| compound | symmetry | case | experiment | functional | remark | result |
|---|---|---|---|---|---|---|
| monoclinic HfO2 | P21/c | - | highest zone-centre phonon = 773 cm⁻¹ (Raman scattering) | LDA | without LO-TO splitting | top zone-centre optical mode 783 1/cm |
| GeCr2SiTe6 | R3 | - | - | PBEsol0 | doubtful: the step to a band edge, which was taken from another method's bands, may not hold here | calculated band gap 1.43 eV |
| Zr3NiSi4 | Pm | on the lattice of Ti3NiSi4 | - | PBEsol | - | nearest-neighbor distance averaged over all atoms 2.435 angstrom; mean first-shell distance at the Zr site 2.686 angstrom |
| CsSbP2O8 | P-3 | ε_[0001] = +0.8%, uniaxial | unstrained CsSbP2O8 (P-3): a = 4.825, c = 9.226 Å (293 K, diffraction) | PBEsol | - | unit-cell edge length a 4.846 angstrom; unit-cell edge length c 9.282 angstrom; crystal density 3.911 g/cm3; nearest-neighbor distance averaged over all atoms 1.707 angstrom; shortest center-to-vertex distance in the Cs coordination polyhedron 3.128 angstrom; maximum first-shell bond length around cesium 3.128 angstrom |
| Pt2Pd2GeSn | Pmmm | - | - | PBE+SOC | - | DOS within ~0.2 eV of E_F 0.280 states/eV per atom |
| WMoTe4 | Pmmn | ε_[001] = -1.5%, uniaxial | - | rVV10 | - | unit-cell edge length a 3.611 angstrom; unit-cell edge length b 14.28 angstrom; unit-cell edge length c 6.141 angstrom; crystal density 8.289 g/cm3; nearest-neighbor distance averaged over all atoms 2.755 angstrom; shortest center-to-vertex distance in the Mo coordination polyhedron 2.756 angstrom |
| ZrPtS2Se2 | - | sheet, +4.5% uniaxial strain along a shortest lattice vector, other dimensions held | - | r²SCAN | - | nearest-neighbor distance averaged over all atoms 2.477 angstrom; thickness t measured between outermost atomic centres 3.097 angstrom; shortest center-to-vertex distance in the S coordination polyhedron 2.423 angstrom; maximum first-shell bond length around sulfur 2.610 angstrom |
| Sn2S2SeTe | P3m1 | +1% equibiaxial strain in (0001) | - | PBE+D3(BJ) | - | unit-cell edge length a 3.837 angstrom; unit-cell edge length c 11.92 angstrom; crystal density 5.551 g/cm3; nearest-neighbor distance averaged over all atoms 2.701 angstrom; shortest center-to-vertex distance in the S coordination polyhedron 2.634 angstrom; maximum first-shell bond length around sulfur 2.636 angstrom |
| Mg6SeSTe4 | P3 | - | - | TPSS | doubtful: it includes the strain energy of another functional's geometry | formation energy per atom -1.07 eV/atom |
| Cd2PbZnO4 | Amm2 | at 6 gigapascals | - | LDA | - | DOS within ~0.2 eV of E_F 0.100 states/eV per atom |
| CuPdCo4Pt2 | P2/m | - | - | PBEsol | - | crystal density 13.23 g/cm3; nearest-neighbor distance averaged over all atoms 2.575 angstrom; unit-cell edge length a 4.495 angstrom; unit-cell edge length b 2.637 angstrom; unit-cell edge length c 8.571 angstrom; conventional unit cell angle β 100.4 deg |
| rutile TiO2 | P4_2/mnm | -1% equibiaxial strain in (001) | unstrained TiO2 (P42/mnm): volume = 10.41 Å³/atom (diffraction) | r²SCAN | - | cell volume per atom 10.3 A^3/atom |
| CsLaS2 | R-3m | +3% biaxial (0001) strain at constant perpendicular cell length | - | PET-OMAD-S (machine-learned potential) | without LO-TO splitting | top zone-centre optical mode 199 1/cm |
| Cr7PtO12 | R-3 | - | - | PBE+U | - | unit-cell edge length a 10.36 angstrom; unit-cell edge length c 6.527 angstrom |
| PdSe | P4_2/m | uniaxial [100] strain of +2%, laterally clamped | - | PBEsol | - | nearest-neighbor distance averaged over all atoms 2.446 angstrom; shortest center-to-vertex distance in the Pd coordination polyhedron 2.439 angstrom; maximum first-shell bond length around palladium 2.475 angstrom |
| Mn2Fe2PtNi3 | Amm2 | ε_[100] = -0.5%, uniaxial | - | PBEsol | - | DOS within ~0.2 eV of E_F 1.060 states/eV per atom; spin polarization around the Fermi energy -14.11 %; maximum local spin moment 3.018 μ_B; strain energy 0.371 meV per atom; uniaxial stress (+ tensile, − compressive) -0.815 GPa |
| Hf4Zr3N7 | R-3m | sheared by +3% between the [0001] and [1-100] axes | - | r²SCAN | - | DOS within ~0.4 eV of E_F 0.299 states/eV per atom; strain energy 6.547 meV per atom; shear stress 5.914 GPa |
| VReS4 | - | two-dimensional (2D) nanosheet, in-plane ε_xx = ε_yy = -2% | - | r²SCAN | doubtful | harmonic mean of the directional hole effective masses 1.545 m_e |
| Ba2Sn2O5Te | I422 | at 2 gigapascals | - | HSE06 | - | calculated band gap 0.00 eV |
| Ru3Co2 | P-3m1 | - | - | PBE | - | DOS within ~0.2 eV of E_F 1.456 states/eV per atom; spin polarization around the Fermi energy -30.65 %; maximum local spin moment 1.036 μ_B |
| TiFe | Pm-3m | at 2 gigapascals | - | PW91 | doubtful | DOS within ~0.2 eV of E_F 0.304 states/eV per atom |
| Sn2GeSiO8 | I-4 | - | - | PBE0@PBE | - | calculated minimum direct band gap 4.096 eV |
| W3MoO12 | P4 | - | - | r²SCAN | doubtful: it includes the strain energy of another functional's geometry | formation energy per atom -2.24 eV/atom |
| TaZr2MoB8 | Pmmm | - | - | PET-OMat-S (machine-learned potential) | - | lowest zone-center optical phonon frequency (negative if imaginary) 123.6 1/cm |